{"formula": "trigonal NaRuS2", "sg": "P-3m1, no. 164", "xc": "LDA", "elastic-constant Debye temperature TD [K]": 340.9}
{"formula": "monoclinic InGaAl4Sb4P2", "sg": "Cm, no. 8", "xc": "PET-OMAD-S (machine-learned potential)", "elastic-constant Debye temperature TD [K]": 282.6}
{"formula": "monoclinic Ru3Pt2Ni", "sg": "C2/m, no. 12", "xc": "PBEsol", "elastic-constant Debye temperature TD [K]": 452.9}
{"formula": "orthorhombic RhIn2", "sg": "Pnma, no. 62", "xc": "PET-OMat-S (machine-learned potential)", "remark": "doubtful: it relaxed to a cell whose proportions differ from the given one's by over 8%", "elastic-constant Debye temperature TD [K]": 230.6}
{"formula": "ScSi", "sg": "Pnma", "xc": "PBEsol", "elastic-constant Debye temperature TD [K]": 605.7}
{"formula": "orthorhombic Sr4Al5Sn", "sg": "Amm2, no. 38", "case": "keeping the Sr4Al5Ga lattice", "xc": "PBEsol", "elastic-constant Debye temperature TD [K]": 289.3}
{"formula": "orthorhombic CrOs3", "sg": "Pmmn, no. 59", "xc": "PBEsol", "elastic-constant Debye temperature TD [K]": 482.1}
{"formula": "orthorhombic WAs", "sg": "Cmcm, no. 63", "xc": "PBEsol", "elastic-constant Debye temperature TD [K]": 332.0}
{"formula": "rhombohedral MgLa2SiO6", "sg": "R-3, no. 148", "xc": "PBEsol", "elastic-constant Debye temperature TD [K]": 455.4}
{"formula": "rhombohedral ZnSnO3", "sg": "R32, no. 155", "xc": "LDA", "elastic-constant Debye temperature TD [K]": 452.3}
{"formula": "monoclinic SnO2", "sg": "C2/m, no. 12", "xc": "r2SCAN", "elastic-constant Debye temperature TD [K]": 421.9, "experiment": "SnO2 (P42/mnm): Debye temperature 555 K (single crystal, from elastic constants, from ultrasonic elastic constants)"}
{"formula": "HfNiSi3", "sg": "Cmmm", "xc": "PBEsol", "elastic-constant Debye temperature TD [K]": 487.6}